First-principles data

crystal & symmetry & case & experiment & functional & remark & result \\
\hline
SnPt3S8 & C2/m & - & - & rVV10 & - & V/N 20.3 A^3/atom \\
LuBr2Cl & P1, no. 1 & - & - & GAM & doubtful & me* 1.46 m_e \\
zinc zirconate & R-3, no. 148 & - & - & r2SCAN & - & ΔHf -2.78 eV atom⁻¹ \\
Pb4SSeTe2 & R3m, no. 160 & - & - & PBEsol & - & lowest optical phonon frequency at Γ (imaginary shown as negative) 26.68 cm^-1 \\
V2NiPd5 & I4/mmm & - & - & r2SCAN+rVV10 & doubtful & V/N 13.9 A^3/atom \\
2H-TaSe2 & P63/mmc & -1.6% uniaxial strain along [1-100] & unstrained TaSe2 (2H, P63/mmc): band gap 0 eV (a metal, no gap) & SCAN & - & computed energy gap 0.00 eV \\
AlGa3SbAs3 & Pm, no. 6 & - & - & PBEsol & - & lowest optical phonon frequency at Γ (imaginary shown as negative) 36.36 cm^-1 \\
CaAlF6 & Fm-3m & +1.5% uniaxial strain along [111] & - & PBEsol & - & near-Fermi-level density of states (DOS, window half-width ≈ 0.2 eV) 1.376 states/eV per atom; strain energy Es 0.233 meV atom⁻¹; tension-positive uniaxial stress 0.304 GPa \\
MAX-phase Ta2GaC & - & +1.2% (0001) biaxial strain & - & r2SCAN & without LO-TO splitting & top zone-centre optical mode 655 cm^-1 \\
RbLiBr2 & Immm, no. 71 & -1.5% uniaxial strain parallel to [100] & unstrained RbLiBr2 (Cmcm): volume 31.56 Å³/atom (diffraction) & vdW-DF2 & - & V/N 32.6 A^3/atom \\
HfMoSe2Te2 & P-3m1, no. 164 & in the HfZrSe2Te2 lattice & - & rVV10 & - & near-Fermi-level density of states (DOS, window half-width ≈ 0.2 eV) 0.433 states/eV per atom \\
TaTiSi2C4 & P3m1, no. 156 & - & - & r2SCAN & - & near-Fermi-level density of states (DOS, window half-width ≈ 0.2 eV) 0.279 states/eV per atom \\